tungsten hexachloride (space group #148), at 4.5 GPa
functional: r2SCAN+rVV10
hole mass (harmonic mean over directions): 0.655 m_e

MgMoF6 (space group #225)
functional: LDA+U
density of states within about 0.2 eV of the Fermi level: 0.866 states/eV per atom
spin polarisation near the Fermi level: 100 %
largest spin moment on one atom: 1.582 μB

CsCuAs (space group C2/m)
functional: LDA
density of states within about 0.2 eV of the Fermi level: 0.708 states/eV per atom

SbPSe4 (space group P-1)
functional: r2SCAN+D3(BJ)
formation energy: -0.11 eV/atom

ilmenite-type MnGeO3 (space group R-3), -1.5% biaxial strain in the (0001) plane
functional: PBEsol+U
net magnetic moment: 0.00 μB/atom

MgMn3Se2Te2 (space group #156), lattice fixed to that of MgZn3Se2Te2
functional: PBEsol+DMFT
largest lasting moment of a d shell in the paramagnet: 4.795 μB
largest instantaneous moment of a d shell: 4.816 μB

BaIrSiO6 (space group #149), [0001]–[11-20] shear strain: +2.25%
functional: v2-sregTM
net magnetic moment: 0.30 μB/atom

Zr4Ir4Si3Ge (space group Pm)
functional: r2SCAN
shortest distance from Ge to its first shell of neighbours: 2.520 Å
longest distance from Ge to its first shell of neighbours: 2.835 Å

C14 TiCr2 (space group P63/mmc)
functional: PET-OMat-S (machine-learned potential)
formation energy: -0.09 eV/atom

BaCdAsF (space group P4/nmm)
functional: PBEsol
remark: doubtful
mean electronic relative permittivity: 8.591
long-wavelength refractive index (mean over directions): 2.931

IrNiCoCu (space group P3m1)
functional: SevenNet-l3i5 (machine-learned potential)
formation energy: 0.06 eV/atom

MgAl2O4 spinel (space group Fd-3m), +1.5% uniaxial strain along [111]
functional: rigid-ion Morse (force field)
volume: 9.5 Å³/atom
experiment: unstrained MgAl2O4 (Fd-3m): volume 9.87 Å³/atom (diffraction)